Calculated properties

r2SCAN+rVV10 predicts that neutral interstitial He (Heᵢ) in trigonal AlF₆MnTl [P312, no. 149] (supercell of 27 atoms) has a total magnetization of the cell of 15 Bohr magnetons and a largest on-site spin moment of 4.443 Bohr magnetons. r2SCAN+rVV10+SOC gives a Sc substitutional on Hf (Sc_Hf) (site 1 of 2) in tetragonal C₄Hf₃Zr [P4/mmm, no. 123] (1 of 12 replaced) (remark: doubtful: it includes the strain energy of another functional's geometry) an energy of substitution of 1.1 eV. r2SCAN+SOC predicts that N substituting for C (next to 3 Nb and 2 Ta) in TaNbC2 [P-6m2] (1 in 16) (remark: doubtful) has a DOS within ~0.4 eV of EF of 0.378 states/eV per atom. AM05 predicts that monoclinic CSi₄Ta₂Zr₄ [C2/m, no. 12] has a DOS within ~0.4 eV of EF of 0.467 states/eV per atom. rMS-RPBEl gives a Mn substitutional on Ti (Mn_Ti) in L12 Ir₃Ti [Pm3̄m, no. 221] (1 of 8 replaced) a DOS within ~0.4 eV of EF of 0.734 states/eV per atom, a DOS spin polarization near EF of 9.49 %, a total magnetization of the cell of 2 Bohr magnetons and a largest on-site spin moment of 3.001 Bohr magnetons. DFT (PBEsol) gives the monoclinic LaO₆ScY₂(010) surface [Cm, no. 8] (5.6 Å thick film) an ionisation energy of 4.1 eV. SevenNet-0 (machine-learned potential) gives a Bi substitutional on Sb (Bi_Sb) in rhombohedral CSbTi₆ [R3̄, no. 148] (1 of 4 replaced) an energy of substitution of 1.0 eV. PET-OMat-S (machine-learned potential) gives AgHgSI [Pmma] a volume per atom of 31 Å3/atom. Experiment gives AgHgSI (Pmma) a volume of 29.06 Å³/atom (diffraction). GW (G₀W₀@HSE06) predicts that neutral interstitial O (Oᵢ) in cubic KO₃Ta [Pm3̄m, no. 221] (supercell of 40 atoms) has a calculated widest band gap in the vicinity of the Fermi level of 3.035 eV and a calculated electronic gap between occupied and empty levels of 3.035 eV. When undoped KO3Ta (Pm-3m) is measured, the band gap is 3.5 eV (powder, diffuse reflectance). DFT (PBEsol) predicts that the trigonal GeO₆SiSn(112̄0) surface [P312, no. 149] (9.6 Å thick film) has a surface formation energy of 1.5 J m-2. HSE06 hybrid DFT predicts that the monoclinic Ga₂In₃Sn₂(100) surface [C2/m, no. 12] (5.1 Å thick film) has a vacuum work function of 4.1 eV. WC gives Ni substituting for Rh in InRhF6 [R-3] (1 in 4) (remark: doubtful: it includes the strain energy of another functional's geometry) an energy of substitution of -0.5 eV. r2SCAN meta-GGA predicts that an O substitutional on C (O_C) in hexagonal AuC₂Hf₄Zn [P6̄m2, no. 187] (1 of 8 replaced) has a DOS within ~0.4 eV of EF of 0.510 states/eV per atom. r2SCAN meta-GGA gives the (11-20) surface of BaPdZn2 [R3m] (6.6 Å film) a surface formation energy of 0.7 J m-2. HSE06 hybrid DFT gives a neutral Cl vacancy in Na3MoCl6 [P-31c] (40-atom cell) a calculated widest band gap in the vicinity of the Fermi level of 2.178 eV, a calculated electronic gap between occupied and empty levels of 2.178 eV, a total magnetization of the cell of 13 Bohr magnetons and a largest on-site spin moment of 2.865 Bohr magnetons. rev-vdW-DF2 gives a neutral P vacancy (site 1 of 3) in Y2RuNi3P4 [P-4m2] (30-atom cell) a DOS within ~0.4 eV of EF of 0.517 states/eV per atom. DFT (PBEsol) predicts that the tetragonal PdTiZr(100) surface [I4mm, no. 107] (7.9 Å thick film) has a vacuum work function of 3.8 eV. PET-OMAD-S (machine-learned potential) gives a neutral Ir vacancy in Y2IrIn [P4/mmm] (32-atom cell, from the pure elements) a formation energy of 1.3 eV. r2SCAN meta-GGA gives a Nb substitutional on Ta (Nb_Ta) (site 2 of 2) in trigonal BaK₂O₉Ta₃ [P3̄m1, no. 164] (1 of 6 replaced) a DOS within ~0.4 eV of EF of 0.143 states/eV per atom. SG4 gives Al substituting for Si (4-fold site) in CoPdGe2Si2 [R3m] (1 in 8) (remark: doubtful: it includes the strain energy of another functional's geometry) an energy of substitution of -0.4 eV. DFT (PBEsol) predicts that the monoclinic Au₃Pd₈(001) surface [C2/m, no. 12] (9.7 Å thick film) has a surface formation energy of 1.8 J m-2. r2SCAN meta-GGA predicts that Ag3PSe4 [Pmn21] has an a-axis lattice constant of 7.957 Å, a unit-cell parameter b of 7.334 Å, a lattice constant c of 6.672 Å, a mass density of 5.718 g/cm3, a ⟨dNN⟩ of 2.373 Å and a mean separation ⟨d⟩ between phosphorus and its 4 closest neighbors of 2.233 Å. HSE06 hybrid DFT predicts that the tetragonal AsCuIn₂Se₂(100) surface [I4̄m2, no. 119] (8.4 Å thick film) has an ionisation energy of 5.2 eV. r2SCAN meta-GGA gives a Se substitutional on In (Se_In) in tetragonal BiIn [P4/nmm, no. 129] (1 of 16 replaced) (remark: doubtful: it relaxed to a cell whose proportions differ from the given one's by over 8%) a DOS within ~0.4 eV of EF of 0.328 states/eV per atom. HSE06 hybrid DFT predicts that the (100) surface of Zn4STe3 [I-42m] (11.8 Å film) has an ionisation energy of 5.1 eV. WC gives the monoclinic Mn₂O₈Sn₃(110) surface [C2/m, no. 12] (10.5 Å thick film) a largest on-site spin moment of 4.609 Bohr magnetons. HSE03 predicts that tetragonal AlIn₂Zr₃ [P4/mmm, no. 123] has a DOS within ~0.4 eV of EF of 0.560 states/eV per atom. r2SCAN meta-GGA predicts that a Ge substitutional on As (Ge_As) (site 2 of 5) in monoclinic As₅BGa₂In₂ [Cm, no. 8] (1 of 15 replaced) has an energy of substitution of 1.1 eV. r2SCAN+rVV10 predicts that the (010) surface of Ta2NiGe [P21/m] (7.2 Å film) has a vacuum work function of 4.4 eV. r2SCAN meta-GGA gives a Sb substitutional on Ti (Sb_Ti) in a sheet of HfS₈Ti₂Zr (1 of 6 replaced) (remark: doubtful) an energy of substitution of 4.1 eV. r2SCAN meta-GGA gives tetragonal Ca₄PbTe₅ [I4/mmm, no. 139] a me* of 0.18 m_e. r2SCAN+rVV10 gives triclinic Ag₄Cu₈FO₁₅ [P1, no. 1] a DOS within ~0.4 eV of EF of 0.415 states/eV per atom.